FrK2F3 (P-3m1), +1.2% uniaxial strain along [0001] by DD-RSH-CAM (remark: doubtful: the differences between the cells may be largely numerical noise or rounding) => calculated bandgap energy 10.85 eV
ordered Zn0.25Hg0.75Te (Amm2) by N12 => calculated bandgap energy 0.00 eV
W3B2 (P4/mbm) by HSE => calculated bandgap energy 0.00 eV
Ba2In2O5 (Ima2) by HSEsol+SOC => calculated bandgap energy 2.17 eV [measured: optical gap = 2.94 eV (at an unstated temperature, by diffuse reflectance spectroscopy, on a polycrystal)]
Al2Ge2O7 (C2/m) by SCAN0 => calculated bandgap energy 6.85 eV
Hf2ScN (P63/mmc), -1.2% uniaxial strain along [11-20] by HSE => calculated bandgap energy 0.00 eV
Cu2ZnSiS2Te2 (C2), +1.5% biaxial strain in the (001) plane by DFT-LDA => calculated bandgap energy 0.57 eV
TaNb5N3 (Cm) by GGA-PBEsol => calculated bandgap energy 0.00 eV